Calculated properties

With r²SCAN's bands fitted to HSE06's (with spin-orbit coupling), we obtain for CdCu2GeSe2S2 [C2] a HSE06+SOC band gap of the bands used of 1.18 eV.
With PBEsol, we obtain for Rb3Ta(O2)4 [I-42m] a K0 of 31 GPa.
With r2SCAN, we obtain for Sr2N [R-3m] an atomic volume of 29.8 Å³ per atom.
Calculations on CrZnLa3S7 [P63] with r2SCAN yield a maximum on-site magnetic moment of 2.69 μ_B, a magnetic polarization J of 0.00 T and an E(lowest non-FM order) − E(FM) of -45 meV per magnetic atom.
Calculations on AlCdSbTe [Pca21] with r²SCAN, of the electrons alone, at long wavelengths yield a double refraction of 0.031 and a refractive index of 2.951.
Calculations on GaBe2CuS4 [I-4] with HSE06 yield a calculated electronic band gap of 3.38 eV.
Calculations on AlGa2Fe6 [C2/m] with r2SCAN yield an atomic volume of 12.5 Å³ per atom.
Calculations on Cs2S5 [P212121] with r²SCAN+rVV10 yield an atomic volume of 31.2 Å³ per atom. Experimentally, it has a volume of 31.99 Å³/atom (diffraction).
Calculations on Co2Sm3Ge4 [C2/m] with r2SCAN yield a formation energy per atom of -0.72 eV/atom.
Calculations on MgInCrS4 [Imma] with r2SCAN yield a formation energy per atom of -1.12 eV/atom.
With r2SCAN, we obtain for Pd7Mo [C2/m] an atomic volume of 14.8 Å³ per atom.
Calculations on ZnMg2S3 [Cc] with r²SCAN's bands fitted to HSE06's (with spin-orbit coupling) yield a HSE06+SOC band gap of the bands used of 4.12 eV.
Calculations on clinopyroxene MgGeO3 [C2/c] with HSE06 yield a phonon thermal conductivity along a at 300 K from the BTE with HSE06 force constants of 8.68 W m⁻¹ K⁻¹, a b-axis lattice thermal conductivity at 300 K (HSE06, phonon BTE) of 8.00 W m⁻¹ K⁻¹, a phonon thermal conductivity along c at 300 K from Boltzmann transport calculations with the HSE06 hybrid functional of 13.93 W m⁻¹ K⁻¹, a cutoff MFP giving half of the total lattice thermal conductivity at 300 K by the BTE with the HSE06 hybrid functional of 64.3 nm, a HSE06-BTE average κ_lat at 300 K with no isotope scattering of 10.76 W m⁻¹ K⁻¹ and a relative contribution of four-phonon processes to the scattering of heat-carrying modes at 300 K, from the Boltzmann transport equation with HSE06 of 3.5 %.
With DD-r²SCANH with spin-orbit coupling, we obtain for YSrSi4N7 [P63mc] a DD-r²SCANH Eg(min. direct) − Eg(fundamental) of 0.16 eV.
With r²SCAN+rVV10, we obtain for CdCu2SiTeSe3 [Cm] (temperature: 300, grain: 1) a max. principal κL (300 K, BTE, r2SCAN) of 3.47 W m⁻¹ K⁻¹, a mean κ_lat at 300 K with no phonon–isotope scattering (r2SCAN phonon BTE) of 3.29 W m⁻¹ K⁻¹, a four-phonon contribution to the total scattering rate of heat-carrying phonons at 300 K (BTE, r2SCAN) of 15.7 %, a phonon MFP at 50% of cumulative κL at 300 K from the Boltzmann transport equation with r2SCAN of 135.5 nm, a lattice thermal conductivity κa at 300 K from r2SCAN BTE calculations of 3.47 W m⁻¹ K⁻¹ and a κph(300 K) parallel to b from the Peierls–Boltzmann equation at the r²SCAN level of 3.38 W m⁻¹ K⁻¹.
Calculations on sulvanite-type VCu3Se4 with r²SCAN+rVV10 yield a net magnetic moment μ of 0.00 Bohr magnetons per atom.
With DD-r²SCANH with spin-orbit coupling, we obtain for orthorhombic perovskite ZnGeO3 a DD-r²SCANH Eg(min. direct) − Eg(fundamental) of 0.00 eV.
Calculations on Ta2LaLi2O7 [I4/mmm] with r2SCAN yield a modulus of rigidity (G) of 73 GPa and a Young's modulus of 181 GPa.
Calculations on the (211) surface plane of Tl2SeCl6 [Fm-3m] with r2SCAN (remark: perhaps lowered by a distortion) yield a surface formation energy of 0.12 J/m2.
Calculations on monoclinic Cu2GeS3 with strained cells' levels (r²SCAN, without spin-orbit coupling) yield an electron DP constant of 6.3 eV.
Calculations on HgAgO2 [P21/c] with r²SCAN+rVV10 yield a formation energy per atom of -0.30 eV/atom.
Calculations on Hf2Te3 [R-3] with r²SCAN+rVV10 yield a Drude plasma frequency for E ∥ a of 3.26 eV, a Drude plasma frequency for E ∥ b of 3.26 eV, a plasma frequency for light polarized along c of 0.78 eV and a maximum directional plasma frequency ωp,max of 3.26 eV.
Calculations on the (110) surface of Zr3HgO [Pm-3m] with PBEsol yield a workfunction of 3.24 eV.
Calculations on Dy2GeI2 [R-3m] with a calculation of effective masses (r²SCAN on HSE06+D3's structure, without spin-orbit coupling) yield an average hole effective mass of 0.74 m₀, a hole effective mass in the lightest direction of 0.53 m₀, a maximum eigenvalue of the hole effective-mass tensor of 3.98 m₀, a density of states effective mass of holes mdh of 1.53 m₀, a separation ΔE between the top valence band and the next lower band at the hole band edge of 0.00 eV and a smallest energy separation to the next band among states near the valence band maximum of 0.00 eV.